Computed values

Crystal, Space group, Case, Method, Remark, Result, expt.
K2IBr, P4/mmm, -, PET-OMAD-S (machine-learned potential), -, volume 39 Å³ per atom, -
tetragonal PbSn2La, P4/mmm, -, DFT (LDA), -, calculated band gap 0.0 eV, -
rocksalt SrS, Fm-3m, (111)-plane biaxial strain: +1.5%, DFT-PBEsol, -, lowest optical phonon at the zone centre (negative if imaginary) 175.4 cm⁻¹; mean electronic relative permittivity 4.812; mean lattice thermal conductivity at 300 K 10.87 W/(m K); lattice thermal conductivity across the c axis at 300 K 10.73 W/(m K); lattice thermal conductivity along the c axis at 300 K 11.13 W/(m K); mean lattice thermal conductivity at 300 K with a single isotope of each element 10.95 W/(m K), "unstrained SrS (rock-salt, Fm-3m): electronic permittivity 4.4"
L10 ZnPt, -, pressurized to 5 GPa, DFT (LDA), -, density of states within about 0.2 eV of the Fermi level 0.203 states/eV per atom; mean Fermi velocity 11.71 10⁵ m/s, -
alpha-quartz SiO2, P3121, -, DFT-PBEsol, without LO-TO splitting, highest zone-center phonon 1140 cm⁻¹, "highest zone-centre phonon 1157 cm⁻¹ (1.5 K, infrared reflectivity fit)"
trigonal VNbC, P3m1, -, optB86b-vdW, -, density of states within about 0.2 eV of the Fermi level 0.577 states/eV per atom; mean Fermi velocity 2.309 10⁵ m/s, -
tetragonal NbTiC2, P4/mmm, -, DFT-r2SCAN, -, volume 11 Å³ per atom, -
cubic BAs, -, (001)-plane biaxial strain: +1.5%, revPBE, -, hole mass (harmonic mean over directions) 0.221 m_e, -